Task: estimate the MEAM (force field) result for Mn3Co [Pm-3m].
Answer: volume 11.9 Å³/atom

Q: What does BEEF-vdW give for rhombohedral intermetallic BaMgAg2 [#166]?
A: The density of states within about 0.2 eV of the Fermi level is 0.547 states/eV per atom and the mean Fermi velocity is 5.938 10⁵ m/s.

Task: estimate the GGA-PBEsol result for V4GaSnC2 [P-6m2].
Answer: energy of formation -0.50 eV/atom

Q: What does SevenNet-l3i5 (machine-learned potential) give for orthorhombic Ca2MgTe2S [#71]?
A: The volume is 27.8 Å³/atom.

Q: What does rMGGAC give for tetragonal NbPdGe (niobium palladium germanide) [#107]?
A: The density of states within about 0.2 eV of the Fermi level is 0.637 states/eV per atom and the mean Fermi velocity is 3.556 10⁵ m/s.

Q: What does GGA-PBEsol give for trigonal TiPt3S6Te2 [#156]?
A: The density of states within about 0.4 eV of the Fermi level is 0.687 states/eV per atom and the largest spin moment on one atom is 0.000 μB.

Task: estimate the HSE result for MgCd3SSe3 [R3m] (+2% biaxial strain in the (0001) plane, other dimensions held).
Answer: lowest optical phonon at the zone centre (negative if imaginary) 32.94 cm⁻¹

Q: What does GGA-PBEsol give for triclinic Cu2InGaTe2Se2 [#1]?
A: The energy of formation is -0.32 eV/atom.

Q: What does PET-MAD-S 1.6 (machine-learned potential) give for Ag2ZnPbTe4 [I-42m]?
A: The elastic constant C44 is 18.52 GPa, the Poisson's ratio (Hill average) is 0.372, the longitudinal speed of sound in a polycrystal is 3.024 km/s, the transverse speed of sound in a polycrystal is 1.364 km/s and the elastic Debye temperature is 142.7 K.

Q: What does PET-OMAD-S (machine-learned potential) give for monoclinic La4S4TeSe [#12]?
A: The bulk modulus is 40 GPa.

Q: What does r2SCAN+D3(BJ) give for Mg2GeO4 [P-3m1]?
A: The mean electronic relative permittivity is 2.977, the long-wavelength refractive index (mean over directions) is 1.725 and the birefringence (extraordinary less ordinary index) is 0.063.
Experiment gives Mg2GeO4 (Fd-3m) a refractive index of 1.769 (powder, at 589 nm, grain immersion in white light).

Q: What does AK13 give for half-Heusler NbIrGe [#216] (remark: doubtful)?
A: The mean electronic relative permittivity is 20.57 and the long-wavelength refractive index (mean over directions) is 4.536.

Task: estimate the HSE result for V6Mo3MnCr2 [Cmmm].
Answer: volume 13.0 Å³/atom

Task: estimate the PET-OMat-S (machine-learned potential) result for Sb2GaN2As [P3m1] (remark: without LO-TO splitting).
Answer: top optical phonon 479 cm-1

Task: estimate the GGA-PBEsol result for cubic intermetallic HfPd4Au [#216].
Answer: bulk modulus 195 GPa

Task: estimate the GGA-PBEsol result for tetragonal intermetallic RhAg2Zn4 [#139].
Answer: phonon-limited resistivity at 300 K 17.7 μΩ cm

Q: What does GGA-PBEsol give for tetragonal HfRuCoP2 (hafnium ruthenium cobalt phosphide) [#119]?
A: The lowest optical phonon at the zone centre (negative if imaginary) is 95.03 cm⁻¹, the resistivity from phonons at 300 K (in the basal plane) is 46.18 μΩ cm, the resistivity from phonons at 300 K (along c) is 19.54 μΩ cm, the electron-phonon coupling constant λ is 0.572 and the electrons' mean free path at 300 K is 4.162 nm.

Task: estimate the r2SCAN+rVV10 result for Ge2As2Te5 [P-3m1] (-1.6% biaxial strain in the (10-10) plane).
Answer: lattice constant c 16.59 Å, density 6.422 g/cm³, mean distance to the nearest neighbour 2.868 Å, shortest distance from Ge to its first shell of neighbours 2.907 Å, longest distance from Ge to its first shell of neighbours 2.949 Å and strain normal to the (10-10) plane 0.905 %
As measured, unstrained Ge2As2Te5 (trigonal, P-3m1) has a = 4.084, c = 17.01 Å and a density of 6.3 g/cm³ (X-ray density).

Task: estimate the r²SCAN result for hexagonal LaZnSi (lanthanum zinc silicide) [#194].
Answer: density of states within about 0.2 eV of the Fermi level 0.637 states/eV per atom, shear modulus (Hill average) 62.47 GPa, Young's modulus (Hill average) 149.2 GPa, elastic constant C11 180.7 GPa, elastic constant C12 40.21 GPa and elastic constant C13 41.86 GPa

Q: What does r²SCAN give for rhombohedral YScO3 (yttrium scandium oxide) [#155]?
A: The lattice constant a is 5.575 Å, the lattice constant c is 14.57 Å, the density is 4.620 g/cm³ and the mean distance to the nearest neighbour is 2.151 Å.
Measurements on YScO3 (perovskite, Pnma) find a density of 4.931 g/cm³ (from unit-cell volume).

Task: estimate the TPSS result for rhombohedral AuSbSe2 [#166] (in the unit cell of AuIrSe2).
Answer: density of states within about 0.2 eV of the Fermi level 0.089 states/eV per atom

Task: estimate the PET-OMat-S (machine-learned potential) result for Sc3NiZn2 [P4/mmm].
Answer: energy of formation -0.42 eV/atom

Task: estimate the SevenNet-0+D3(BJ) (machine-learned potential) result for Ca3SrNb2O9 [P-3m1].
Answer: lowest optical phonon at the zone centre (negative if imaginary) -231.8 cm⁻¹

Q: What does r2SCAN-L give for orthorhombic Mo2SiGe3 [#38]?
A: The energy of formation is -0.09 eV/atom.